revTPSS gives a neutral As vacancy in GaAlPAs (R3m, no. 160) (calculated in a cell of 28 atoms) a calculated widest DOS gap near the Fermi level EF of 1.019 eV and a calculated E_LUMO − E_HOMO of 0.199 eV.
HSE06 gives a neutral N vacancy (site 3 of 8) in In3Al5N8 (Pm) (32-atom cell) a calculated widest DOS gap near the Fermi level EF of 1.516 eV, a calculated E_LUMO − E_HOMO of 0.000 eV, a net spin magnetization integrated over the cell of 1 Bohr magnetons and a largest local spin magnetic moment μ_spin of 0.036 Bohr magnetons.
r2SCAN gives a neutral Ti vacancy (site 3 of 3) in ZrTi₃O₈ (Cm, no. 8) (calculated in a cell of 36 atoms) a calculated widest DOS gap near the Fermi level EF of 1.179 eV and a calculated E_LUMO − E_HOMO of 0.099 eV.
HSE06@PBE gives a Ga substitutional on Al (site 4 of 5) in InAl₅N₆ (Cm, no. 8) (1 out of 10) a calculated widest DOS gap near the Fermi level EF of 3.654 eV and a calculated E_LUMO − E_HOMO of 3.654 eV.
PBE gives Zr substituting for Y in LaYTa2O8 (C2) (1 in 4) a calculated widest DOS gap near the Fermi level EF of 3.770 eV and a calculated E_LUMO − E_HOMO of 0.054 eV.
PBE+D3 predicts that a Ge substitutional on Si in low cristobalite (SiO₂) (1 out of 8) has a calculated widest DOS gap near the Fermi level EF of 5.280 eV and a calculated E_LUMO − E_HOMO of 5.280 eV. As measured, undoped SiO2 (phase not stated) has a band gap of 9.0 eV (300 K).
PBEsol predicts that a neutral Ba vacancy in Ba₂CaWO₆ (I4/m, no. 87) (calculated in a cell of 40 atoms) has a calculated widest DOS gap near the Fermi level EF of 2.949 eV and a calculated E_LUMO − E_HOMO of 0.000 eV. Measurements on undoped Ba2CaWO6 (I4/m) find an optical gap of 3.6 eV (at room temperature, from the onset of optical absorption).
HSE06 predicts that a neutral S vacancy in InGaSSe (P-6m2, no. 187) (calculated in a cell of 32 atoms) (remark: doubtful) has a calculated widest DOS gap near the Fermi level EF of 0.641 eV.
HSE03 predicts that InGa3Te2Se2 (P3m1) (remark: doubtful: the step to a band edge, which was taken from another method's bands, may not hold here) has a calculated widest DOS gap near the Fermi level EF of 0.262 eV and a calculated E_LUMO − E_HOMO of 0.262 eV.
HSEsol gives V substituting for Ti in Pb2ZrTiO6 (P4mm) (1 in 4) (remark: doubtful) a calculated widest DOS gap near the Fermi level EF of 2.881 eV.
PBE+D3 gives a neutral O vacancy in normal spinel Zn₂SnO₄ (calculated in a cell of 28 atoms) a calculated widest DOS gap near the Fermi level EF of 0.721 eV and a calculated E_LUMO − E_HOMO of 0.721 eV.
PBE gives an In substitutional on Al in 3C-AlN (1 out of 27) a calculated widest DOS gap near the Fermi level EF of 3.208 eV and a calculated E_LUMO − E_HOMO of 3.208 eV. Experimentally, undoped AlN (zinc blende, F-43m) has a band gap of 5.34 eV (indirect).